First-principles data

When half-Heusler LiZnP (+1% biaxial strain parallel to (001)) is calculated with PBEsol, the lowest optical phonon at the zone centre (negative if imaginary) is 227.6 cm⁻¹, the mean electronic relative permittivity is 10.08 and the long-wavelength refractive index (mean over directions) is 3.174.
When cubic RbCl [Pm-3m, #221] (+1.2% uniaxial deformation along [110]) is calculated with PBEsol, the static dielectric constant is 7.8. Measurements on unstrained RbCl (NaCl type, Fm-3m) find a static permittivity of 4.92.
When monoclinic MnFe2Co [P2/m, #10] (-2% biaxial strain parallel to (001)) is calculated with LDA, the net magnetic moment is 1.73 μB/atom.
We ran PBE on cuprite Cu2O and found that its volume is 13.3 Å³/atom. In the lab, Cu2O (Pn-3m) shows a volume of 12.96 Å³/atom (diffraction).
We ran LDA on orthorhombic MnAs [Pnma, #62] (-1.5% biaxial strain parallel to (001)) and found that its calculated band gap is 0.00 eV. When unstrained MnAs (P63/mmc) is measured, the band gap is 0 eV (a metal, no gap).
We ran rev-vdW-DF2 on monoclinic HfSSe [C2/m, #12] (sheared by +2.4% between the [010] and [100] axes) and found that its hole mass (harmonic mean over directions) is 0.275 m_e, its energy relative to the unstrained cell is 0.717 meV/atom and its shear stress is 0.398 GPa.
When orthorhombic Ge2SnS2Se [Imm2, #44] is calculated with PBEsol, the formation energy is -0.30 eV/atom.
When MoCr2Ge6 [C222] is calculated with PBE (remark: doubtful: the gap is so narrow that the bands may be crossed or inverted), the calculated smallest direct gap is 0.143 eV.
When orthorhombic VNbO4 [Pmma, #51] (-3% uniaxial deformation along [010]) is calculated with LDA, the net magnetic moment is 0.26 μB/atom.
When trigonal CoAgAl [P3m1, #156] (+2.4% biaxial strain parallel to (0001)) is calculated with LDA, the net magnetic moment is 0.30 μB/atom.
When monoclinic Zr4GeAs7 [Pm, #6] (same cell size and shape as Zr4GeSb7) is calculated with r²SCAN, the mean distance to the nearest neighbour is 2.874 Å and the mean distance from the As site to its first shell of neighbours is 3.049 Å.
We ran MS2 on tetragonal Sr2ZrRuO6 [I4/m, #87] (-2.4% biaxial strain parallel to (100)) and found that its net magnetic moment is 0.20 μB/atom.
We ran PBE on cubic Mn3Ga [Fm-3m, #225] and found that its density of states within about 0.2 eV of the Fermi level is 0.998 states/eV per atom, its mean Fermi velocity is 1.533 10⁵ m/s and its largest spin moment on one atom is 2.685 μB. When Mn3Ga (I4/mmm) is measured, the ordered moment is 2 μB (powder, for Mn, neutron diffraction).
We ran PBEsol on tetragonal Rb3CrBr6 [I4/mmm, #139] (P = 8 GPa) and found that its change in volume is -22.86 %.
We ran PBEsol on orthorhombic ZrTiSiGe [Pmm2, #25] and found that its density of states within about 0.2 eV of the Fermi level is 0.403 states/eV per atom.
We ran PBE0@PBE on tetragonal NaBiHf2O6 [P4/mmm, #123] (P = 20 GPa) and found that its calculated band gap is 4.55 eV.
We ran PBEsol on tetragonal CaPd2Ge2 [I4/mmm, #139] (+1.5% biaxial strain parallel to (001)) and found that its density of states within about 0.2 eV of the Fermi level is 0.521 states/eV per atom, its energy relative to the unstrained cell is 1.933 meV/atom and its mean in-plane stress, positive in tension is 1.093 GPa.
When orthorhombic MnCoPdNi [Pmmm, #47] is calculated with WC, the density of states within about 0.2 eV of the Fermi level is 1.149 states/eV per atom, the mean Fermi velocity is 2.527 10⁵ m/s, the spin polarisation near the Fermi level is -30.18 % and the largest spin moment on one atom is 3.333 μB.
When cubic Sr2TiNbO6 [Fm-3m, #225] is calculated with RPBE, the density of states within about 0.2 eV of the Fermi level is 0.208 states/eV per atom.
When monoclinic Ni3Cu5 [P2/m, #10] is calculated with r²SCAN (remark: doubtful: it includes the strain energy of another functional's geometry), the formation energy is 0.06 eV/atom.
When Nb3AsP2 [Cm] is calculated with r²SCAN, the formation energy is -0.99 eV/atom.
We ran r²SCAN on tetragonal InPS4 [I-4, #82] (-0.75% biaxial strain parallel to (100)) and found that its volume is 24.7 Å³/atom. Experiment gives unstrained InPS4 (I-4) a volume of 23.87 Å³/atom (diffraction).
When MgGe2SnSe5 [P3m1] is calculated with rev-vdW-DF2, the volume is 23.7 Å³/atom.
When cubic perovskite YAlO3 is calculated with HSE06@PBE, the calculated band gap is 4.72 eV.
When GaBN2 [P3m1] (+0.8% biaxial strain in the (0001) plane) is calculated with MACE-MPA-0 (machine-learned potential), the volume is 8.7 Å³/atom.
When rhombohedral PbMgSSe [R3m, #160] is calculated with PET-OMat-S (machine-learned potential), the bulk modulus is 37 GPa.
When NaGaSi2O6 clinopyroxene (+1.5% uniaxial deformation along [010]) is calculated with PET-OMat-S+D3(BJ) (machine-learned potential), the volume is 10.7 Å³/atom. Experimentally, unstrained NaGaSi2O6 (C2/c) has a volume of 10.40 Å³/atom (145 K, diffraction).
We ran LDA+SOC on hexagonal NbSSe [P63mc, #186] (same cell size and shape as MoSSe) and found that its density of states within about 0.2 eV of the Fermi level is 0.901 states/eV per atom.
When orthorhombic Al3P2N [Cmc21, #36] is calculated with PBEsol, the volume is 16.3 Å³/atom.
We ran PET-OMAD-S (machine-learned potential) on LiSbTe2 [R-3m] and found that its shear modulus (Hill average) is 22.03 GPa, its Young's modulus (Hill average) is 53.19 GPa, its elastic constant C11 is 60.95 GPa, its elastic constant C12 is 17.57 GPa, its elastic constant C13 is 16.46 GPa and its elastic constant C33 is 50.64 GPa.
When MgLa2TiO6 [P21/c] is calculated with PBE, the volume is 12.5 Å³/atom. As measured, MgLa2TiO6 (P21/c) has a volume of 12.10 Å³/atom (diffraction).
We ran LDA on trigonal NbMo3Se4Te4 [P3m1, #156] (remark: doubtful) and found that its density of states within about 0.4 eV of the Fermi level is 0.286 states/eV per atom.